compound; space group; case; theory; remark; result; measured
BaSF; C2/m; -; HSE06 hybrid DFT; -; "unit cell dimension a 6.104 Å; lattice parameter b 6.207 Å; lattice parameter c 7.440 Å; density 4.563 g/cm3; mean nearest-neighbour distance 2.460 Å; cell angle beta (conventional cell) 103.4 °"; a = 6.101 Å (single crystal, 293 K, single-crystal X-ray diffraction, on the paper's own axes)
Cu2ZnGeTe4; I-4; at 6 GPa; DFT-LDA; -; computed band gap 0.0 eV; -
CsTiSe2; C2/c; ε_biax = -3% in the (100) plane, all other strains zero; r2SCAN meta-GGA; -; "maximum local spin moment 0.874 μ_B; E_strain 11.04 meV atom⁻¹; mean in-plane stress (negative in compression) -1.601 GPa"; -
PdCu2Si; Amm2; -; PET-OMat-S (machine-learned potential); -; lowest zone-center optical phonon frequency (negative if imaginary) 81.87 cm-1; -
GaAlB2As4; P1; -; GGA-PBEsol; -; atomic volume 18 A^3/atom; -
MgMnIn4Se8; R3m; -; r2SCAN meta-GGA; not the ground state; heat of formation -0.8 eV per atom; -
FePt3Ni12; P4/mmm; -; EAM (force field); -; "elastic stiffness coefficient c44 109.8 GPa; ν_H 0.341; polycrystalline P-wave velocity 4.859 km/s; aggregate shear-wave velocity V_S 2.388 km/s; Debye temperature from elastic constants 355.6 K"; -
NiSn4; P3_121; using the IrSn4 cell parameters; GGA-PBEsol; -; "elastic stiffness coefficient c33 110.6 GPa; elastic stiffness coefficient c44 26.44 GPa; ν_H 0.325; polycrystalline P-wave velocity 3.522 km/s; aggregate shear-wave velocity V_S 1.794 km/s; Debye temperature from elastic constants 210.8 K"; -
Ag2Zn2AlGaS6; P1; -; HSE06 hybrid DFT; -; heat of formation -0.8 eV per atom; -
Nb3Al2Mo4; P-3m1; uniaxial [1-100] strain of -4.5%; HSE06 hybrid DFT; -; atomic volume 16 A^3/atom; -
CaSn2Te3; P-3m1; -1% biaxial strain in the (0001) plane; HSE06 hybrid DFT; -; atomic volume 32 A^3/atom; -
Y5Ge2O12; C2/m; -; MACE-MPA-0 (machine-learned potential); -; "polycrystalline shear modulus in the Voigt-Reuss-Hill approximation 60.73 GPa; VRH Young's modulus 160.3 GPa; ν_H 0.320; polycrystalline P-wave velocity 6.675 km/s; aggregate shear-wave velocity V_S 3.438 km/s; Debye temperature from elastic constants 483.8 K"; -
Ni2CuTi5; Imm2; -; GGA-PBEsol; -; Debye temperature from elastic constants 295.2 K; -
CsGaTe2; Ama2; -; GGA-PBEsol; -; computed E_g (direct) 1.317 eV; -
AuAg2In2; I4mm; -; GGA-PBEsol; doubtful: the k-mesh, or the interpolation on it, may be too coarse; DOS near E_F (about ±0.2 eV) 0.263 states/eV per atom; -
TlSrF3; Pm-3m; -; MS1; -; "onset of the high-absorption region (α ≥ 10/μm) 4.974 eV; reflectance at 589 nm 6.474 %; 589 nm refractive index 1.683; 589 nm extinction coefficient 0.000; 193 nm refractive index 1.739; 193 nm extinction coefficient 0.877"; -
C8H4N2S2; P2_1/c; -; DFT-LDA; doubtful; conduction-band effective mass 4.39 mₑ; -
Zn3Se2Te; I-4m2; +2% uniaxial strain along [100]; HSE06 hybrid DFT; -; "onset of the high-absorption region (α ≥ 10/μm) 3.482 eV; reflectance at 589 nm 21.25 %; 589 nm refractive index 2.710; 589 nm extinction coefficient 0.022; 193 nm refractive index 2.459; 193 nm extinction coefficient 2.477"; -
HfZrMn4; F-43m; uudd state; GGA-PBEsol; -; "unit cell dimension a 6.887 Å; density 9.951 g/cm3; mean nearest-neighbour distance 2.572 Å"; -
Sc4PtNi2Ga; R-3m; -; TM; doubtful: it includes the strain energy of another functional's geometry; heat of formation -0.7 eV per atom; -
SrMg6As2; P4/mmm; at a pressure of 3 GPa; OFR2; doubtful; DOS near E_F (about ±0.2 eV) 0.415 states/eV per atom; -
TiNb3S4Se4; P3m1; -; HSE06+D3(BJ); -; computed band gap 0.0 eV; -
rutile WO2; P42/mnm; -; GGA-PBEsol; -; bulk modulus K 314 GPa; -
Ba3PbW2O6F8; P1; on the lattice of Ba3CaW2O6F8; r²SCAN0; -; computed E_g (direct) 5.751 eV; -
ZnWN2; P6_3mc; -; r2SCAN meta-GGA; -; heat of formation -0.5 eV per atom; -
BaNb4O6; P4/mmm; -; vdW-DF3-opt2; -; atomic volume 13 A^3/atom; -
HfCoNiSi3; R3m; (0001)-plane biaxial strain: +0.5%; SCAN; -; DOS near E_F (about ±0.2 eV) 0.328 states/eV per atom; -
Ti5S4Se6; C2/m; C2/m order with 53% unlike pairs; vdW-DF-C09; -; DOS near E_F (about ±0.4 eV) 0.317 states/eV per atom; -
K2TaCl6; Fm-3m; -; GGA-PBEsol; -; computed band gap 0.0 eV; -
PtSi2; Pnnm; using the PtGe2 cell parameters; HSE06 hybrid DFT; -; computed band gap 0.0 eV; -
SrRhO6Cl; P312; -; r2SCAN meta-GGA; doubtful: two programs disagree under PBEsol; atomic volume 13 A^3/atom; -
MoBr4; C2/m; uniaxial ε_[001] = +1.6%, ε_⊥ = 0; optPBE-vdW; -; maximum local spin moment 0.758 μ_B; -